DFT results

MACE-MPA-0 (machine-learned potential) predicts that NbCu [Cmcm] (remark: without LO-TO splitting) has a highest zone-center phonon frequency of 211 cm-1. SOGGA gives Ta5Pt2 [I4/mmm] (remark: without LO-TO splitting) a highest zone-center phonon frequency of 179 cm-1. rev-vdW-DF2 gives 2H-WS2 [P63/mmc] (+1.12% shear strain between [11-20] and [0001]) (remark: without LO-TO splitting) a highest zone-center phonon frequency of 432 cm-1. In experiments on unstrained WS2 (P63/mmc), the highest zone-centre phonon is 438.3 cm⁻¹ (powder, 300 K, infrared reflectance). r2SCAN meta-GGA gives Hf2Mo2CN2 [Imm2] (on the lattice of Hf2Nb2CN2) (remark: without LO-TO splitting) a highest zone-center phonon frequency of 589 cm-1. DFT (PBEsol) gives FeIrNi [I4mm, no. 107] (remark: without LO-TO splitting) a highest zone-center phonon frequency of 285 cm-1. SOGGA predicts that K2SnHfSe4 [P2/m, no. 10] ([100]–[010] shear strain: +2.25%) (remark: without LO-TO splitting) has a highest zone-center phonon frequency of 183 cm-1. DFT (PBEsol) gives Ba4AsSe2Br [P2/m, no. 10] (remark: without LO-TO splitting) a highest zone-center phonon frequency of 139 cm-1. HSE06 hybrid DFT predicts that η-Hf3N2 [R-3m] (at 4.5 GPa) (remark: without LO-TO splitting) has a highest zone-center phonon frequency of 545 cm-1. HISS predicts that LuSbO4 [I4_1/a, no. 88] (remark: without LO-TO splitting) has a highest zone-center phonon frequency of 791 cm-1. MACE-MPA-0 (machine-learned potential) predicts that PtSi2 [Fm-3m] (remark: without LO-TO splitting) has a highest zone-center phonon frequency of 241 cm-1. HSE06+D3(BJ) gives 1T-SiTe2 [P-3m1] (+2% uniaxial strain along [11-20]) (remark: without LO-TO splitting) a highest zone-center phonon frequency of 359 cm-1. CHGNet 0.3.0 (machine-learned potential) gives LaNi2Si2 [I4/mmm, no. 139] (remark: without LO-TO splitting) a highest zone-center phonon frequency of 282 cm-1. DFT (PBEsol) gives Ba3Lu4O9 [R3, no. 146] (ε_[1-100] = +1.5%, uniaxial) (remark: without LO-TO splitting) a highest zone-center phonon frequency of 665 cm-1. r2SCAN meta-GGA predicts that YSF [Pnma] (-2% biaxial strain in the (001) plane) (remark: without LO-TO splitting) has a highest zone-center phonon frequency of 475 cm-1. SevenNet-l3i5 (machine-learned potential) gives molybdenum disilicide [P4/mmm, no. 123] (remark: without LO-TO splitting) a highest zone-center phonon frequency of 456 cm-1. Experiment gives MoSi2 (I4/mmm) a highest zone-centre phonon of 440 cm⁻¹ (Raman scattering). r2SCAN meta-GGA gives Li2TaNbO6 [Amm2] (+0.5% biaxial strain in the (001) plane) (remark: without LO-TO splitting) a highest zone-center phonon frequency of 888 cm-1.